We ran PET-OMAD-S (machine-learned potential) on MgAgZnSn (space group No. 216) (remark: without LO-TO splitting) and found that its highest Γ-point phonon frequency is 181 cm^-1.
When NiMo (space group No. 221) is calculated with EAM (force field) (remark: without LO-TO splitting), the highest Γ-point phonon frequency is 232 cm^-1.
We ran DFT (PBEsol) on LiSrP (space group No. 189) (using the LiBaP cell parameters) (remark: without LO-TO splitting) and found that its highest Γ-point phonon frequency is 287 cm^-1.
We ran SevenNet-0 (machine-learned potential) on PbSi$_{3}$Ge$_{4}$ (space group No. 38) (remark: without LO-TO splitting) and found that its highest Γ-point phonon frequency is 340 cm^-1.
When wurtzite CdTe (space group P63mc) (-3% biaxial strain in the (0001) plane, other dimensions held) is calculated with DFT (PBE) (remark: without LO-TO splitting), the highest Γ-point phonon frequency is 147 cm^-1. When unstrained CdTe (F-43m) is measured, the highest zone-centre phonon is 141 cm⁻¹ (Raman scattering).
When Mg$_{2}$MoC$_{2}$F (space group No. 187) is calculated with PET-MAD-S 1.6 (machine-learned potential) (remark: without LO-TO splitting), the highest Γ-point phonon frequency is 707 cm^-1.
We ran PET-MAD-S 1.6 (machine-learned potential) on Hf$_{2}$Nb$_{3}$SiCN$_{3}$ (space group No. 44) (remark: without LO-TO splitting) and found that its highest Γ-point phonon frequency is 622 cm^-1.
When a 2D slab of antimony tritelluride (Sb$_{2}$Te$_{3}$) (biaxially strained in plane by -1.5%) is calculated with DFT (PBEsol) (remark: without LO-TO splitting), the highest Γ-point phonon frequency is 185 cm^-1.
When Cd$_{3}$Zn$_{3}$SSe$_{5}$ (space group No. 156) is calculated with Stillinger-Weber (force field) (remark: without LO-TO splitting), the highest Γ-point phonon frequency is 420 cm^-1.
When SnWO$_{5}$ (space group No. 6) is calculated with PET-OMat-S (machine-learned potential) (remark: without LO-TO splitting), the highest Γ-point phonon frequency is 842 cm^-1.
We ran PET-OMat-S (machine-learned potential) on NaSr$_{2}$SiI (space group No. 99) (uniaxial strain ∥ [001]: +1%) (remark: without LO-TO splitting) and found that its highest Γ-point phonon frequency is 239 cm^-1.
When strontium zirconium oxide (SrZrO$_{3}$) (space group No. 99) (using the SrTiO$_{3}$ cell parameters) is calculated with DFT (PBEsol) (remark: without LO-TO splitting), the highest Γ-point phonon frequency is 859 cm^-1.
When ordered MoSe$_{0.5}$Te$_{1.5}$ (space group No. 156) (uniaxial strain ∥ [0001]: +1%) is calculated with rVV10 (remark: without LO-TO splitting), the highest Γ-point phonon frequency is 295 cm^-1.
When a 2D slab of WSeTe (biaxially strained in plane by -2%) is calculated with r2SCAN+D3(BJ) (remark: without LO-TO splitting), the highest Γ-point phonon frequency is 289 cm^-1.
When Li$_{3}$SrScTe$_{4}$ (space group No. 215) is calculated with DFT (PBE) (remark: without LO-TO splitting), the highest Γ-point phonon frequency is 323 cm^-1.
When AlB2-type hafnium diboride (space group No. 191) ((0001) biaxial strain, ε = +1.6%) is calculated with DFT (PBEsol) (remark: without LO-TO splitting), the highest Γ-point phonon frequency is 760 cm^-1.
When ErTaO$_{2}$S$_{2}$ (space group No. 166) is calculated with SevenNet-0 (machine-learned potential) (remark: without LO-TO splitting), the highest Γ-point phonon frequency is 612 cm^-1.
When B4 magnesia (uniaxial strain ∥ [0001]: +2.4%) is calculated with DFT (PBEsol) (remark: without LO-TO splitting), the highest Γ-point phonon frequency is 519 cm^-1. When unstrained MgO (rocksalt, Fm-3m) is measured, the highest zone-centre phonon is 396.5 cm⁻¹ (single crystal, 295 K, infrared reflectance).
We ran SevenNet-l3i5 (machine-learned potential) on HfSnSi$_{2}$O$_{8}$ (space group No. 119) (remark: without LO-TO splitting) and found that its highest Γ-point phonon frequency is 968 cm^-1.
We ran MACE-MPA-0+D3(BJ) (machine-learned potential) on MgCd$_{2}$SeTe$_{2}$ (space group No. 8) (remark: without LO-TO splitting) and found that its highest Γ-point phonon frequency is 276 cm^-1.
When ordered Ge$_{0.25}$Si$_{0.75}$C (space group No. 156) (using the PbSi$_{3}$C$_{4}$ cell parameters) is calculated with DFT (PBEsol) (remark: without LO-TO splitting), the highest Γ-point phonon frequency is 777 cm^-1.
When PtAu (space group No. 123) ((110) biaxial strain, ε = +1%) is calculated with EAM (force field) (remark: without LO-TO splitting), the highest Γ-point phonon frequency is 138 cm^-1.
We ran r2SCAN meta-GGA on CdPd$_{2}$ (space group No. 227) (remark: without LO-TO splitting) and found that its highest Γ-point phonon frequency is 309 cm^-1.
We ran DFT (PBE) on NaAuHg (space group No. 187) (remark: without LO-TO splitting) and found that its highest Γ-point phonon frequency is 137 cm^-1.
When ordered TlCl$_{0.5}$I$_{0.5}$ (space group No. 166) is calculated with DFT (PBEsol) (remark: without LO-TO splitting), the highest Γ-point phonon frequency is 113 cm^-1.
We ran PET-OMat-S (machine-learned potential) on ordered Si$_{0.1}$Ge$_{0.9}$ (space group No. 44) (remark: without LO-TO splitting) and found that its highest Γ-point phonon frequency is 371 cm^-1.
When CdPbO2 (space group P4mm) is calculated with rev-vdW-DF2 (remark: without LO-TO splitting), the highest Γ-point phonon frequency is 464 cm^-1.
When Y4GaSb (space group R-3m) is calculated with PET-MAD-S 1.6 (machine-learned potential) (remark: without LO-TO splitting), the highest Γ-point phonon frequency is 173 cm^-1.
When 2H-Si$_{0.5}$Ge$_{0.5}$ (uniaxial strain ∥ [11-20]: -1.2%) is calculated with GFN1-xTB (tight binding) (remark: without LO-TO splitting), the highest Γ-point phonon frequency is 339 cm^-1. Measurements on Si0.5Ge0.5 (diamond-type random alloy, Fd-3m) find a highest zone-centre phonon of 490 cm⁻¹ (film, 300 K, Raman scattering).
We ran GFN1-xTB (tight binding) on InGa$_{2}$As$_{3}$ (space group No. 44) (remark: without LO-TO splitting) and found that its highest Γ-point phonon frequency is 253 cm^-1.
When Ga2PAs (space group P3m1) (+0.8% biaxial strain in the (0001) plane) is calculated with DFT (PBEsol) (remark: without LO-TO splitting), the highest Γ-point phonon frequency is 347 cm^-1.
We ran DFT (PBEsol) on In$_{2}$BAlN$_{4}$ (space group No. 6) (remark: without LO-TO splitting) and found that its highest Γ-point phonon frequency is 984 cm^-1.